Calculated properties

In the lab, AgInSe2 (I-42d) shows a highest zone-centre phonon of 219 cm⁻¹ (single crystal, polarised far-infrared reflectivity at room temperature). With r²SCAN+D4, we obtain for tetragonal AgInSe2 (remark: without LO-TO splitting) a highest phonon wavenumber at q = 0 (without LO–TO splitting) of 211 1/cm.

Calculations on PbGeBr6 (space group P312) with r²SCAN+D3(BJ) (remark: without LO-TO splitting) yield a highest phonon wavenumber at q = 0 (without LO–TO splitting) of 218 1/cm.

Calculations on B2 RuAl (+2.4% biaxial strain in the (001) plane, other dimensions held) with r²SCAN (remark: without LO-TO splitting) yield a highest phonon wavenumber at q = 0 (without LO–TO splitting) of 297 1/cm.

Experimentally, BaO (Fm-3m) at ambient pressure has a highest zone-centre phonon of 146 cm⁻¹ (infrared TO mode). Calculations on rock-salt BaO (space group Fm-3m) (at 1 GPa) with r²SCAN (remark: without LO-TO splitting) yield a highest phonon wavenumber at q = 0 (without LO–TO splitting) of 126 1/cm.

In experiments on MgTiO3 (R-3), the highest zone-centre phonon is 714 cm⁻¹ (powder, 293 K, Raman spectroscopy). With GGA-PBEsol, we obtain for MgTiO3 (space group P4mm) (remark: without LO-TO splitting) a highest phonon wavenumber at q = 0 (without LO–TO splitting) of 809 1/cm.

With rVV10, we obtain for hexagonal WMoS2Te2 (space group P-6m2, #187) (-1.6% biaxial strain in the (0001) plane) (remark: without LO-TO splitting) a highest phonon wavenumber at q = 0 (without LO–TO splitting) of 417 1/cm.

Calculations on Ga2AlSbAs2 (space group Pm) with MACE-MPA-0 (machine-learned potential) (remark: without LO-TO splitting) yield a highest phonon wavenumber at q = 0 (without LO–TO splitting) of 332 1/cm.

Calculations on tetragonal In2PSb (space group P-4m2, #115) with GGA-PBEsol (remark: without LO-TO splitting) yield a highest phonon wavenumber at q = 0 (without LO–TO splitting) of 275 1/cm.

Calculations on trigonal Nb4BCTe2 (space group P-3m1, #164) with SevenNet-0 (machine-learned potential) (remark: without LO-TO splitting) yield a highest phonon wavenumber at q = 0 (without LO–TO splitting) of 450 1/cm.

When unstrained BAs (zinc blende, F-43m) is measured, the highest zone-centre phonon is 698 cm⁻¹ (single crystal, 294 K, Raman spectroscopy). Calculations on BAs (space group P63/mmc) (-3% biaxial strain in the (0001) plane) with r²SCAN+rVV10 (remark: without LO-TO splitting) yield a highest phonon wavenumber at q = 0 (without LO–TO splitting) of 941 1/cm.

With SevenNet-0+D3(BJ) (machine-learned potential), we obtain for orthorhombic AgInAsCl (space group I212121, #24) (remark: doubtful: it relaxed to a cell whose proportions differ from the given one's by over 8%; without LO-TO splitting) a highest phonon wavenumber at q = 0 (without LO–TO splitting) of 219 1/cm.

With WC, we obtain for trigonal Al2AsSb (space group P3m1, #156) (remark: without LO-TO splitting) a highest phonon wavenumber at q = 0 (without LO–TO splitting) of 356 1/cm.

Calculations on trigonal CuAlTe2 (space group P3m1, #156) (-2% biaxial strain in the (0001) plane) with PET-OMAD-S (machine-learned potential) (remark: without LO-TO splitting) yield a highest phonon wavenumber at q = 0 (without LO–TO splitting) of 370 1/cm.

With GGA-PBEsol, we obtain for NaAu (space group Fd-3m) (remark: without LO-TO splitting) a highest phonon wavenumber at q = 0 (without LO–TO splitting) of 225 1/cm.

Calculations on Pb2TiHfO6 (space group P4/mmm) with SevenNet-l3i5+D3(BJ) (machine-learned potential) (remark: without LO-TO splitting) yield a highest phonon wavenumber at q = 0 (without LO–TO splitting) of 745 1/cm.

With PET-OMat-S (machine-learned potential), we obtain for cubic HfCo2 (space group Fd-3m, #227) (on the lattice of TiCo2) (remark: without LO-TO splitting) a highest phonon wavenumber at q = 0 (without LO–TO splitting) of 384 1/cm.

With MACE-MPA-0 (machine-learned potential), we obtain for rhombohedral ScAlO3 (space group R3c, #161) (remark: without LO-TO splitting) a highest phonon wavenumber at q = 0 (without LO–TO splitting) of 694 1/cm.

With PET-OMAD-S (machine-learned potential), we obtain for rhombohedral AuGaNI (space group R3m, #160) (remark: without LO-TO splitting) a highest phonon wavenumber at q = 0 (without LO–TO splitting) of 758 1/cm.

Calculations on orthorhombic Ga3AlAs4 (space group Pmm2, #25) (+2% biaxial strain in the (100) plane) with GFN1-xTB (tight binding) (remark: without LO-TO splitting) yield a highest phonon wavenumber at q = 0 (without LO–TO splitting) of 313 1/cm.

With PET-MAD-S 1.6+D3(BJ) (machine-learned potential), we obtain for rhombohedral LiInF4 (space group R-3m, #166) (remark: without LO-TO splitting) a highest phonon wavenumber at q = 0 (without LO–TO splitting) of 513 1/cm.

Calculations on orthorhombic AuInSn (space group Amm2, #38) with PET-OMAD-S (machine-learned potential) (remark: without LO-TO splitting) yield a highest phonon wavenumber at q = 0 (without LO–TO splitting) of 143 1/cm.

With PET-MAD-S 1.6 (machine-learned potential), we obtain for ilmenite-type ZnGeO3 (remark: without LO-TO splitting) a highest phonon wavenumber at q = 0 (without LO–TO splitting) of 705 1/cm.

Calculations on Pt2Mo-type VNi2 (space group Immm, #71) with PET-OMAD-S (machine-learned potential) (remark: without LO-TO splitting) yield a highest phonon wavenumber at q = 0 (without LO–TO splitting) of 280 1/cm.

With MACE-MPA-0 (machine-learned potential), we obtain for HfNb3Se8 (space group Cmmm) (remark: without LO-TO splitting) a highest phonon wavenumber at q = 0 (without LO–TO splitting) of 220 1/cm.